{"compound": "wurtzite InP", "space_group": "P63mc", "system": "(11-20) surface, 8.4 Å film", "method": "PBE", "calculated band gap [eV]": 1.43, "experiment": "InP (P63mc): band gap 1.42 eV (nanostructure, 300 K, photoluminescence)"}
{"compound": "Au2WS4", "space_group": "No. 111", "system": "freestanding sheet, 2-layer slab", "method": "PBE", "calculated band gap [eV]": 0.92}
{"compound": "Al2CS", "space_group": "No. 166", "system": "(11-20) slab, 4.8 Å thin film", "method": "rev-vdW-DF2", "calculated band gap [eV]": 0.00}
{"compound": "CdFeO2", "space_group": "No. 98", "method": "PBE+U", "calculated band gap [eV]": 0.00}
{"compound": "CdAs", "space_group": "Pbca", "system": "(001) surface, 8.0 Å film", "method": "LDA", "calculated band gap [eV]": 0.74}
{"compound": "CuInSnGeO6", "space_group": "No. 146", "method": "PBE+U", "calculated band gap [eV]": 0.00}
{"compound": "alpha-quartz SiO2", "space_group": "P3221", "system": "(0001) surface, 7.3 Å film", "method": "r2SCAN", "calculated band gap [eV]": 4.32, "experiment": "bulk SiO2 (quartz, P3121): band gap 9.0 eV (approximate)"}
{"compound": "ScAl3O6", "space_group": "No. 146", "method": "LDA", "calculated band gap [eV]": 5.06}
{"compound": "LiAlO2", "space_group": "No. 92", "system": "(001) slab, 4.7 Å thin film", "method": "HSE06@PBE", "calculated band gap [eV]": 5.08}
{"compound": "MnZnOTe", "space_group": "No. 156", "system": "(11-20) slab, 5.9 Å thin film", "method": "PBE", "calculated band gap [eV]": 0.70}
{"compound": "orthorhombic CrVO4", "space_group": "No. 63", "method": "PBE", "calculated band gap [eV]": 0.60, "experiment": "band gap 2.62 eV (orthorhombic CrVO4-type (phase III), powder, 300 K, optical absorption)"}
{"compound": "TaWMo", "space_group": "No. 42", "system": "(100) slab, 6.3 Å thin film", "method": "PBE", "calculated band gap [eV]": 0.00}
{"compound": "tetragonal SiS2", "space_group": "I-42d", "method": "PBE", "calculated band gap [eV]": 3.26}
{"compound": "xenotime YPO4", "space_group": "I41/amd", "method": "HSE06", "calculated band gap [eV]": 7.96, "experiment": "band gap 8.1 eV"}
{"compound": "Pb6S3SeTe2", "space_group": "No. 12", "system": "(100) slab, 19.8 Å thin film", "method": "HSE06", "calculated band gap [eV]": 0.97}
{"compound": "Ti2Mo2CN", "space_group": "No. 119", "system": "(100) slab, 4.2 Å thin film", "method": "r2SCAN", "calculated band gap [eV]": 0.00}